{"compound": "Nb3O8Ta", "space_group": "Pmmm, #47", "system": "+0.5% (001) biaxial strain", "method": "PBEsol", "V/N [Å^3/atom]": 11.8}
{"compound": "IrO4Pt", "space_group": "Cmmm, #65", "system": "+1% uniaxial strain parallel to [100]", "method": "PBE", "V/N [Å^3/atom]": 11.2}
{"compound": "AlMo2Ni", "space_group": "Pmm2, #25", "system": "8 GPa", "method": "PBE", "V/N [Å^3/atom]": 13.8}
{"compound": "AsIn2Sb", "space_group": "P-4m2, #115", "method": "PBEsol", "V/N [Å^3/atom]": 25.2}
{"compound": "antifluorite lithium sulphide", "system": "+1% (001) biaxial strain", "expt.": "unstrained Li2S (Fm-3m): volume = 15.62 Å³/atom (diffraction)", "method": "CHGNet 0.3.0+D3(BJ) (machine-learned potential)", "V/N [Å^3/atom]": 14.3}
{"compound": "InGa2AlSb4", "space_group": "P1", "method": "PBEsol", "V/N [Å^3/atom]": 30.3}
{"compound": "PtSeTe", "space_group": "P3m1", "system": "at 1.5 GPa", "method": "PBE+D3(BJ)", "V/N [Å^3/atom]": 21.4}
{"compound": "CMo2NTi2", "space_group": "I-4m2, #119", "method": "PET-OMat-S (machine-learned potential)", "V/N [Å^3/atom]": 12.8}